Crystal & Space group & Case & Method & Calculated smallest direct gap [eV] & measured \\
\hline
Cd1 Mg1 Te4 Zn2 & Pm & - & DFT (PBE) & 0.975 & - \\
w-BN & - & under 4 GPa pressure & B3LYP & 10.45 & BN (hexagonal (h-BN), P63/mmc): smallest direct gap = 6.4 eV (film, 300 K, photocurrent spectroscopy) \\
PbSrTi2O6 & P4/mmm & - & DFT (PBE) & 1.646 & - \\
ordered Sn$_{0.5}$Si$_{0.5}$O$_2$ & Cmmm & +1.5% equibiaxial strain in (010), other strain components zero & GW (G₀W₀@LDA) & 3.757 & - \\